zinc-blende SiGe (F-43m); PBEsol; B0: 82 GPa
tetragonal HfZrSi₂O₈ (I-4m2), +2.4% uniaxial strain along [100]; PBE; computed lowest direct bandgap: 4.877 eV
tetragonal Pb₂FeTaO₆ (P4/mmm), +1.6% biaxial strain in the (001) plane; PBEsol (remark: not the ground state); unit cell dimension a: 4.006 Å; c: 7.871 Å; ρ_calc: 9.823 g/cm3; average nearest-neighbor distance ⟨dNN⟩: 2.113 Å; d_min(Pb–first shell): 2.629 Å; longest Pb bond length in the first coordination shell: 3.000 Å
monoclinic In₂GaAl₃Sb₆ (Cm); LDA; volume: 30.2 Å³/atom
CrMoO6 (P21/m), -2.25% biaxial strain in the (001) plane; rev-vdW-DF2; ΔE vs. the undeformed cell: 5.234 meV/atom; average of the two in-plane principal stresses (tension taken as positive): -2.952 GPa
TiO₂-II (Pbcn); GFN1-xTB (tight binding); lowest zone-centre optic mode frequency (negative when imaginary): 138.5 cm-1
tetragonal Hf₂MoN₃ (I4/mmm); r2SCAN (remark: doubtful); near-Fermi-level density of states (DOS, window half-width ≈ 0.2 eV): 0.387 states/eV per atom
PbCl₂, 2D slab; PBEsol; IP: 7.23 eV
hexagonal Ti₂InC (P6₃/mmc), +0.75% biaxial strain in the (11-20) plane; PBEsol; unit cell dimension a: 3.123 Å; c: 14.13 Å; ρ_calc: 6.223 g/cm3; average nearest-neighbor distance ⟨dNN⟩: 2.336 Å; d_min(C–first shell): 2.108 Å; longest C bond length in the first coordination shell: 2.119 Å [measured: unstrained Ti2InC (211 MAX phase, hexagonal, P63/mmc): a = 3.133, c = 14.1 Å (powder, 300 K, synchrotron XRD); unstrained Ti2InC (P63/mmc): density = 6.2 g/cm³ (theoretical density from lattice parameters)]
orthorhombic SnHf₂SiO₈ (Cmm2); r2SCAN+rVV10; volume: 11.1 Å³/atom
cubic PdSe₂ (Pa-3); PBEsol (remark: doubtful: it includes the strain energy of another functional's geometry); E_form: -0.29 eV/atom
monoclinic ordered Ge₀.₁₂₅Si₀.₈₇₅ (Cm), started as P1; r2SCAN0; computed band gap Eg: 1.95 eV
trigonal Al₃AsSb₂ (P3m1), +3% biaxial strain in the (11-20) plane; r2SCAN (remark: doubtful: it includes the strain energy of another functional's geometry); ΔE vs. the undeformed cell: 30.32 meV/atom
tetragonal BaTiO3 (P4mm), +5.4% shear strain between [110] and [001]; TASK (remark: doubtful: the cells may differ in a second way, such as a distortion that only some of them made, so their differences needn't come from the stated change); computed lowest direct bandgap: 3.331 eV [measured: unstrained BaTiO3 (tetragonal, P4mm): smallest direct gap = 3.13 eV (single crystal, 298 K, from k^2 extrapolation, optical absorption edge)]
MnNi2Si (Fm-3m); PBEsol; net magnetic moment μ: 0.93 μB/atom
orthorhombic ScNiZn (Cmcm); PET-OMat-S (machine-learned potential); E_form: -0.48 eV/atom
W₂Mo₂Se₃STe₄, 2D slab, +1% biaxial strain in its plane; r2SCAN (remark: doubtful); IP: 5.67 eV
In3GaSe3S (P3m1); PET-MAD-S 1.6+D3(BJ) (machine-learned potential); E_form: -0.68 eV/atom
hexagonal VTaNb₂N₄ (P-6m2), P-6m2 order with 18% unlike pairs; r2SCAN; near-Fermi-level density of states (DOS, window half-width ≈ 0.4 eV): 0.147 states/eV per atom; energy measured from that of the P3m1 ordering with an unlike-pair fraction of 9%: 0.750 meV/atom
Nb₂WMoS₆Se₂, 2D slab, -0.75% biaxial strain in its plane; PBEsol; average nearest-neighbor distance ⟨dNN⟩: 2.426 Å; distance between the outermost atomic planes: 3.293 Å; d_min(S–first shell): 2.394 Å; longest S bond length in the first coordination shell: 2.448 Å
Ge2InSbTe5 (P3m1), +0.5% uniaxial strain along [11-20]; rev-vdW-DF2; mean transverse normal strain: -0.180 %
rhombohedral Li₂Br₃ (R-3c), at 4 GPa; PBE; near-Fermi-level density of states (DOS, window half-width ≈ 0.2 eV): 1.035 states/eV per atom
monoclinic ScGa₄Al₃N₈ (Pm); LDA; computed band gap Eg: 2.86 eV
SbBP2 (P3m1); PBEsol; E_form: 0.19 eV/atom
trigonal Cd₃Mg₃SSe₅ (P3m1); MACE-MPA-0+D3(BJ) (machine-learned potential); arithmetic mean of the Voigt and Reuss shear moduli: 13.57 GPa; E_VRH: 37.14 GPa; single-crystal elastic constant C11: 66.87 GPa; single-crystal elastic constant C12: 42.53 GPa; single-crystal elastic constant C13: 32.64 GPa; single-crystal elastic constant C33: 74.80 GPa
tetragonal InZnBiS₄ (I-4), at 0.5 GPa; HSE06; computed lowest direct bandgap: 2.613 eV
monoclinic BaCaZr₂O₆ (Pm); SevenNet-l3i5 (machine-learned potential); volume: 15.1 Å³/atom
monoclinic Ag₃Cu₃Sn₂ (Pm), +3% biaxial strain in the (001) plane; PBEsol; longest Sn bond length in the first coordination shell: 3.076 Å; strain perpendicular to the (001) plane: -2.369 %
rhombohedral Al₂NP (R3m), -1.5% uniaxial strain along [0001]; PBE; volume: 15.2 Å³/atom
Mg2ZnO3 (P-6m2), -0.5% biaxial strain in the (0001) plane; LDA; computed band gap Eg: 1.77 eV
monoclinic V₃Mn₃Sn₂ (Pm), +1% uniaxial strain along [010]; PBEsol (remark: doubtful); volume: 14.1 Å³/atom
cubic Zn₃AsSb (Pm-3m); vdW-DF-C09 (remark: doubtful); near-Fermi-level density of states (DOS, window half-width ≈ 0.2 eV): 0.859 states/eV per atom